{"formula": "Ti3Sr2BaO9", "sg": "P-3m1, no. 164", "xc": "rigid-ion Morse (force field)", "average volume per atom [Å³ per atom]": 12}
{"formula": "ZnCd3MgTe5", "sg": "R3m, no. 160", "xc": "SevenNet-0 (machine-learned potential)", "average volume per atom [Å³ per atom]": 35}
{"formula": "Cu2AgNi", "sg": "I-4m2, no. 119", "xc": "MACE-MPA-0 (machine-learned potential)", "average volume per atom [Å³ per atom]": 13}
{"formula": "Al2Ga2As3P", "sg": "Pm, no. 6", "xc": "GGA-PBEsol", "average volume per atom [Å³ per atom]": 22}
{"formula": "ordered Ta0.25Nb0.75N", "sg": "C2, no. 5", "xc": "GGA-PBE", "average volume per atom [Å³ per atom]": 11}
{"formula": "ZrCu", "sg": "Pm-3m, no. 221", "xc": "PET-OMat-S (machine-learned potential)", "average volume per atom [Å³ per atom]": 17}
{"formula": "HgCd2MgTe4", "sg": "Amm2, no. 38", "xc": "PET-OMat-S (machine-learned potential)", "average volume per atom [Å³ per atom]": 36}
{"formula": "WTa", "sg": "Cmmm, no. 65", "xc": "MACE-MPA-0 (machine-learned potential)", "average volume per atom [Å³ per atom]": 17}
{"formula": "zinc-blende AlAs", "sg": "F-43m", "xc": "GGA-PBE", "average volume per atom [Å³ per atom]": 24, "lab value": "volume = 22.67 Å³/atom (diffraction)"}
{"formula": "β-nickel monoaluminide", "xc": "MEAM (force field)", "average volume per atom [Å³ per atom]": 12, "lab value": "volume = 11.96 Å³/atom (diffraction)"}
{"formula": "zinc-blende BiTl", "xc": "GGA-PBEsol", "average volume per atom [Å³ per atom]": 40}
{"formula": "NbBiLi2O6", "sg": "R3, no. 146", "xc": "SevenNet-0 (machine-learned potential)", "average volume per atom [Å³ per atom]": 12}
{"formula": "2H-ScCuO2", "sg": "P63/mmc", "xc": "rigid-ion Morse (force field)", "average volume per atom [Å³ per atom]": 13, "lab value": "volume = 12.79 Å³/atom (250 K, diffraction)"}
{"formula": "zinc-blende cadmium(II) selenide", "xc": "Stillinger-Weber (force field)", "average volume per atom [Å³ per atom]": 28, "lab value": "CdSe (P63mc): volume = 28.05 Å³/atom (diffraction)"}
{"formula": "PbSnSr2O6", "sg": "Fm-3m, no. 225", "xc": "MACE-MPA-0 (machine-learned potential)", "average volume per atom [Å³ per atom]": 15}
{"formula": "SrCaZr2O6", "sg": "I-42m", "xc": "MACE-MPA-0 (machine-learned potential)", "average volume per atom [Å³ per atom]": 14}